- BaB<sub>2</sub>PbO<sub>6</sub> [R-3, #148]: MACE-MPA-0 (machine-learned potential) volume 14 A^3/atom
- TiTaRuAl [Pmmm, #47]: PBEsol volume 15 A^3/atom
- MoAlSi [Fdd2, #43]: r2SCAN volume 14 A^3/atom
- SbS2 [C2/m]: SCAN+rVV10 volume 23 A^3/atom
- PtO<sub>2</sub> [P6<sub>3</sub>mc, #186], -1% isotropic strain within the (0001) plane: LDA volume 11 A^3/atom
- Sr<sub>3</sub>W<sub>2</sub>O<sub>9</sub> [R-3m, #166]: PBEsol+D3(BJ) volume 12 A^3/atom
- CdBeZn<sub>2</sub>S<sub>4</sub> [P3m1, #156]: r2SCAN volume 20 A^3/atom
- Ga<sub>4</sub>AsN<sub>3</sub> [P-43m, #215]: PET-OMat-S (machine-learned potential) volume 14 A^3/atom
- Rb2ZnCl4 [I4/mmm]: PBEsol volume 28 A^3/atom; vs measured: Rb2ZnCl4 (Pnma): volume = 30.21 Å³/atom (diffraction)
- TaRuN<sub>2</sub> [Pmm2, #25]: MACE-MPA-0 (machine-learned potential) (remark: doubtful: it relaxed to a cell whose proportions differ from the given one's by over 8%) volume 10 A^3/atom
- B<sub>3</sub>N<sub>2</sub>P [P3m1, #156]: rev-vdW-DF2 volume 8 A^3/atom
- HfSiO4 [I41/amd], +1.5% biaxial strain in the (001) plane: PET-OMat-S+D3(BJ) (machine-learned potential) volume 11 A^3/atom; vs measured: unstrained HfSiO4 (I41/amd): volume = 10.73 Å³/atom (diffraction)
- ordered Mg<sub>0.875</sub>Zn<sub>0.125</sub>O [Pmmm, #47]: PBEsol volume 9 A^3/atom
- Hf2Ta3VC6 [P3m1]: r2SCAN volume 11 A^3/atom
- HfPdAgZn [F-43m, #216]: r2SCAN volume 17 A^3/atom
- HfNi<sub>2</sub>Ga [Fm-3m, #225]: r2SCAN volume 14 A^3/atom; vs measured: volume = 13.81 Å³/atom (diffraction)